crystal	space group	system	functional	remark	result	measured
Sb6O13	Imm2	-	r²SCAN+rVV10	-	formation energy from the elements -1.47 eV per atom	Sb6O13 (Fd-3m): formation enthalpy = -2806.8 kJ/mol (298 K)
Ba<sub>2</sub>Ca<sub>2</sub>As<sub>2</sub>O	#139	-	r²SCAN+rVV10	-	crystallographic density D<sub>x</sub> 4.65 g/cm3; energy relative to the most stable decomposition products -70 meV atom⁻¹; cohesive energy of the solid 4.55 eV per atom	-
stannite-type CuZn<sub>2</sub>InSe<sub>4</sub>	-	-	AMSET (on r²SCAN's bands)	-	μ<sub>e</sub> in the photovoltaic cell 983.6 cm2/V·s; hole mobility in the cell 41.2 cm2/V·s	-
RbCoCrF<sub>6</sub>	#12	-	r²SCAN+U	-	crystallographic density D<sub>x</sub> 3.78 g/cm3; energy relative to the most stable decomposition products -2 meV atom⁻¹	-
CsCl-type SmCd	#221	-	DFT-r2SCAN	4f moments left out	largest atomic magnetic moment 0.21 Bohr magnetons; saturation magnetization 0.11 T; spin polarization ratio at the Fermi energy (absolute value) 33 %; energetic preference for ferromagnetism over the lowest-lying alternative ordering 15 meV per magnetic atom	saturation moment per atom = 0.025 μB (polycrystal, 77 K, magnetization)
TiVH<sub>4</sub>	#166	-	the RPA on formation and cohesion (on r²SCAN's orbitals)	from hcp Ti	ΔE<sub>f</sub>^RPA -0.29 eV per atom	-
(10-10) ScMgIn surface	#194	-	DFT-r2SCAN	-	surface energy γ 1.15 J m-2	-
CsCl-type ScRu	-	-	DFT-r2SCAN	-	shear modulus G 59 GPa; tensile modulus 156 GPa	Young's modulus = 155 GPa (B2)
ZrP2Se6	R3	-	DFT-r2SCAN	-	shear modulus G 8 GPa; tensile modulus 21 GPa	-
half-Heusler LiInGe	F-43m	(111) surface	DFT-r2SCAN	-	surface energy γ 0.71 J m-2	-
Na6Zn(SO4)4·2H2O	P-1	-	DFT-HSE06	-	calculated band gap 7.17 eV	-
Sc<sub>5</sub>SbSe<sub>4</sub>	#166	-	r²SCAN+rVV10	-	formation energy from the elements -1.68 eV per atom	-
ordered InSb<sub>0.5</sub>P<sub>0.5</sub>	#122	-	DFT-HSE06	-	volume 30.0 Å³/atom	-
beta-K3AlF6	I4/m	-	DFT-r2SCAN	-	crystallographic density D<sub>x</sub> 2.84 g/cm3; energy relative to the most stable decomposition products -28 meV atom⁻¹; cohesive energy of the solid 4.58 eV per atom	-
Cs<sub>2</sub>Cu(SO<sub>4</sub>)<sub>2</sub>·6H<sub>2</sub>O Tutton's salt	-	-	r²SCAN+U+rVV10	-	formation energy from the elements -1.39 eV per atom	-
ordered Mg<sub>0.75</sub>Zn<sub>0.25</sub>S	#31	-	DFT-HSE06	-	calculated band gap 4.25 eV	-